DFT results

r2SCAN gives CaCuGa in Pnma an upper edge of the occupied d band of -2.60 eV. r2SCAN+rVV10 predicts that Cl6K2Ni in P-3m1 has a computed smallest valence-to-conduction band separation at the same k-point of 0.79 eV. r2SCAN predicts that KTl in R-3 (no spin) has a V/N of 42.8 Å3/atom. PBE against the same mixture gives LiO4RhSi in Imma (compare: mixture) a PBE energy relative to the mixture of competing phases of 35 meV per atom. PBE gives Ba2Lu2O4Te in P-1 a computed smallest valence-to-conduction band separation at the same k-point of 2.14 eV. r2SCAN+U predicts that CrO3Ti in P-1 has a density of 4.79 g/cm3 and a decomposition energy (negative if stable) of 22 meV per atom. r2SCAN0 gives orthorhombic BaCl2 in Pnma a computed smallest valence-to-conduction band separation at the same k-point of 7.38 eV, a density of 3.91 g/cm3 and a decomposition energy (negative if stable) of 7 meV per atom. Experimentally, it has a density of 3.9 g/cm³ (given as relative density). r2SCAN gives KOs2O6 in P4/mmm a V/N of 13.2 Å3/atom. When KOs2O6 (Fd-3m) is measured, the volume is 14.25 Å³/atom (diffraction). r2SCAN+U predicts that CoMn2F6 in C2/m has a density of 4.44 g/cm3 and a decomposition energy (negative if stable) of 25 meV per atom. r2SCAN+rVV10 gives GdHO2 in Pmn21 a magnetization M of 0.00 μB/atom. r2SCAN+rVV10 predicts that rocksalt MnTe in Fm-3m has a V/N of 24.3 Å3/atom. In the lab, it shows a volume of 26.73 Å³/atom (diffraction). r2SCAN predicts that CsK2O4Ru in P-1 has a density of 4.15 g/cm3 and a cohesive energy of 3.98 eV/atom. r2SCAN predicts that CeF6Sr in P21/m (no spin) has a ΔH_f of -4.12 eV/atom. r2SCAN gives As4Ni4Zr3 in I-42m a density of 7.01 g/cm3 and a cohesive energy of 5.11 eV/atom. r2SCANh gives BiMgTl in Pnma a ΔH_f of -0.23 eV/atom. r2SCAN+rVV10 gives BaPb2Th in Fm-3m a V/N of 33.5 Å3/atom. r2SCAN predicts that CuHgO2 in P21/c has a largest atom-resolved magnetic moment of 0.60 Bohr magnetons, a saturation magnetisation μ_0M_s of 0.00 T and a ferromagnetic stabilization energy relative to the lowest competing magnetic order of -27 meV per magnetic atom. HSE06 gives TlMg4AsSe4 in R3m a computed smallest valence-to-conduction band separation at the same k-point of 0.82 eV. HSE06 predicts that Cd2Se4Sn in P1 has a computed band gap of 1.50 eV. r2SCAN+U predicts that CuIn2O6Ti in P21/c has a magnetization M of 0.00 μB/atom. HSE06 gives CaCrO3 in Pnma a largest atom-resolved magnetic moment of 1.63 Bohr magnetons and a saturation magnetisation μ_0M_s of 0.00 T. Experiment gives it an ordered moment of 1.38 μB (orthorhombic GdFeO3-type perovskite, powder, for Cr, 1.8 K, zero-field muon spin rotation). r2SCAN gives Na2MnCoP2 in P4/nmm a ΔH_f of -0.59 eV/atom. r2SCAN+D4 gives Zn3MoN4 in Pmn21 a density of 6.04 g/cm3 and a decomposition energy (negative if stable) of -124 meV per atom. r2SCAN+rVV10 gives CsBrCl3 in I4/mmm a ΔH_f of -1.06 eV/atom.